Calculated properties

CdSr$_2$As$_2$ (space group #36) by r²SCAN → maximum eigenvalue of the hole effective-mass tensor 1.45 m_e, valence-band DOS effective mass 0.59 m_e, vertical energy spacing from the valence band edge to the next band below 0.14 eV, smallest energy separation to the next band among states near the valence band maximum 0.09 eV, electron vs. hole anisotropy contrast 7.8, heavier-carrier mean m* 0.47 m_e
Nb4C3 (space group R-3m) by r²SCAN+rVV10 → largest principal plasma frequency 3.90 eV, plasma frequency spread Δω$_p$ (max − min) 1.43 eV
CaSnS2 (space group P4/mmm) by r²SCAN+rVV10 → average volume per atom 23.6 Å³/atom
LuPt (space group Pnma) by r²SCAN → solar absorptance of a flat surface 43 %, LSPR quality factor −ε′/ε″ (λ = 633 nm) 0.01, reflectance (633 nm) 49 %, light transmittance τ$_v$ of a layer of thickness 10 nm under daylight illumination 32 %, difference in reflectivity between polarization directions at a wavelength of 633 nm 5 points, median-to-maximum ratio of the plasma frequencies along the three principal axes 0.87
silver hydrogen difluoride (space group #123) by r²SCAN+D4 → CBM effective mass 0.53 m_e
Zn$_4$KP$_3$ (space group #166) by HSE06 → calculated direct band gap 1.41 eV
FeKSeS (space group #12) by r²SCAN → maximum eigenvalue of the hole effective-mass tensor 4.196 m_e, vertical energy spacing from the valence band edge to the next band below 0.27 eV
CaTiSi$_2$O$_7$·3H$_2$O (space group #1) by r²SCAN → average volume per atom 9.5 Å³/atom
ZrLiS$_2$ (space group #166) by r²SCAN+rVV10 → width of the transparency window above the lowest plasmon 0.70 eV, hyperbolic bandwidth 1.08 eV, chroma 28, lightness L* 44, a* 2, b* component in CIE L*a*b* color space -28
IrSc$_7$Cl$_{12}$ (space group #148) by r²SCAN+rVV10 → average volume per atom 23.2 Å³/atom
RhCoLi$_2$O$_4$ (space group #6), spin polarization neglected by r²SCAN+U → average volume per atom 8.9 Å³/atom
beta-LiAsSe$_2$ by HSE06 → calculated direct band gap 1.23 eV; vs observed: optical gap 1.06 eV (at an unstated temperature)
TlRbS$_2$ (space group #140), carriers: electrons by PBEsol, with the gap widened to HSE06's → optical dielectric constant ε$_∞$ with the gap opened to match HSE06 5.1, total (electronic + ionic) dielectric constant with the gap shifted to that of HSE06 9.6
NbBaKO$_4$ (space group #62) by r²SCAN → net spin moment 0.00 μB/atom
Zr$_2$Te$_4$O$_{11}$Cl$_2$ (space group #2) by r²SCAN+rVV10 (remark: without LO-TO splitting) → top zone-centre optical mode 927 cm-1
TlWO3 (space group Pm-3m) by r²SCAN (remark: the magnetic order is undecided) → max. atomic moment 0.06 μ_B, μ$_{0M}$ 0.02 T, absolute DOS spin polarization at E$_F$ 3 %, energetic preference for ferromagnetism over the lowest-lying alternative ordering 1 meV per magnetic atom
NiSi5P4 (space group I-4) by r²SCAN+rVV10 (remark: without LO-TO splitting) → top zone-centre optical mode 515 cm-1
CeLa$_2$O$_4$Se (space group #123) by r²SCAN → average volume per atom 17.8 Å³/atom
AlCuCa$_2$C$_2$ (space group #72) by r²SCAN+rVV10 → net spin moment 0.00 μB/atom
Cu$_2$RbBr$_3$ (space group #63) by r²SCAN+rVV10 → E$_f$ -0.90 eV per atom
K$_2$ClF$_6$H (space group #12) by HSE06 → average volume per atom 15.8 Å³/atom
Al$_2$Cu$_2$Si$_3$P$_7$ (space group #44) by r²SCAN → E$_f$ -0.36 eV per atom
WHg$_2$Te$_2$O$_8$ (space group #2) by HSE06 → calculated E$_g$ (with SOC) 3.98 eV, decomposition energy (negative if stable) 23 meV per atom
Y$_6$B$_7$F$_6$ (space group #38) by r²SCAN+rVV10 → E$_f$ -2.23 eV per atom